First-principles data

* O'3-NiNaO2: HSE calculated direct band gap 2.51 eV, mass density 4.82 g/cm^3; vs experiment: density 4.72 g/cm³ (monoclinic low-temperature form)
* BaNaP (P-62m): GGA-PBE V/N 29 A^3/atom; vs experiment: volume 28.37 Å³/atom (diffraction)
* SnFe2 (Fd-3m): GGA-PBE heat of formation 0.2 eV per atom
* Os2BaGe2 (I4/mmm): r²SCAN calculated bandgap 0.0 eV
* AgBaSF (P4/nmm): r²SCAN V/N 21 A^3/atom
* Cu2K2GeS4 (P2/c): HSE calculated direct band gap 2.71 eV
* Ni16V6Si7 (Fm-3m): r²SCAN (remark: the magnetic order is undecided) maximum local magnetic moment 1.79 μ_B, saturation magnetisation μ_0M_s 0.12 T, absolute spin polarisation at the Fermi level 4 %, magnetic energy difference ΔE = E_other − EFM (lowest-energy other order) -30 meV per magnetic atom
* Fe4Sr3Li2O11 (Cmmm): r2SCAN+U (remark: the magnetic order is undecided) net magnetic moment μ 0.0 μB/atom